Simulation summary

Q: What does PBEsol give for a neutral Si vacancy (V_Si) (8-fold site) in Ba3Si4 (P42/mnm) (28-atom supercell)?
A: The mean outward NN displacement Δr around the defect is -0.159 Å and the maximum host-atom displacement Δr_max is 0.200 Å.

Q: What does PBEsol give for Pt2GeSi (Pmc21)?
A: The formation enthalpy is -0.60 eV per atom.

Q: What does PBE give for a neutral Ta vacancy (V_Ta) (site 1 of 2) in Ta3NbC4 (R-3m) (32-atom supercell)?
A: The electronic DOS in a window of about ±0.4 eV centered on the Fermi energy is 0.322 states/eV per atom.

Q: What does MACE-MPA-0 (machine-learned potential) give for CuAg3I4 (P-43m)?
A: The average volume per atom is 34.3 Å3/atom.

Q: What does r2SCAN give for Se substituting for P (Se_P) in GaInP2 (C2/m) (1 out of 18) (remark: doubtful: it includes the strain energy of another functional's geometry)?
A: The energy of substitution is -1.18 eV.

Task: estimate the r2SCAN result for ZrTiGe2 (010) (Amm2) (7.7 Å thick layer) (remark: doubtful: it includes the strain energy of another functional's geometry).
Answer: surface formation energy 1.61 J/m^2

Q: What does GFN1-xTB (tight binding) give for Al4As3P (P-43m)?
A: The isotropic shear modulus μ (Hill approximation) is 30.43 GPa, the polycrystalline Young's modulus (Hill) is 79.51 GPa, the highest zone-center phonon frequency of the computed cell is 386.2 1/cm, the ΔE_mix vs. F-43m AlAs and F-43m AlP is -20.06 meV/atom, the Hill-averaged Poisson ratio is 0.306 and the empirically estimated Vickers hardness is 4.595 GPa.

Q: What does PET-OMat-S (machine-learned potential) give for In2GaP3 (100) (Imm2) (6.0 Å thick layer)?
A: The surface formation energy is 0.65 J/m^2.

Task: estimate the MACE-MPA-0 (machine-learned potential) result for As substituting for Ge (site 5 of 15) in SnGe15 (P3m1) (1 in 45).
Answer: energy of substitution 0.05 eV

Q: What does PBE give for BaCaTi2O6 (P4/mmm)?
A: The average volume per atom is 12.4 Å3/atom.

Task: estimate the r2SCAN result for cubic Mn3Ga (110) (Fm-3m) (4.0 Å thick layer) (remark: not the ground state; doubtful).
Answer: net magnetization 0.88 μ_B/atom

Task: estimate the r2SCAN result for CoPtAl2 (P4/mmm).
Answer: net magnetization 0.22 μ_B/atom

Task: estimate the rigid-ion Morse (force field) result for ZnNi3O4 (Pm-3m) (remark: not the ground state).
Answer: isotropic shear modulus μ (Hill approximation) 116.4 GPa, polycrystalline Young's modulus (Hill) 291.0 GPa, highest zone-center phonon frequency of the computed cell 677.2 1/cm, ΔE_mix vs. Fm-3m NiO and Fm-3m ZnO 0.236 meV/atom, Hill-averaged Poisson ratio 0.250 and speed of sound (longitudinal, polycrystalline) 7.104 km/s

Q: What does PBE give for C substituting for N (C_N) (site 3 of 8) in GeSi2N4 (Pm) (1 out of 16) (remark: doubtful: it includes the strain energy of another functional's geometry)?
A: The energy of substitution is 2.85 eV.

Measurements on VF2 (P42/mnm) find a volume of 12.44 Å³/atom (diffraction).
Task: estimate the CHGNet 0.3.0 (machine-learned potential) result for rutile-type VF2.
Answer: average volume per atom 13.2 Å3/atom

Task: estimate the PBEsol+D3 result for a 2D form of InSe (R3m) (number of layers: 2).
Answer: mh* (harmonic average over directions) 2.263 m0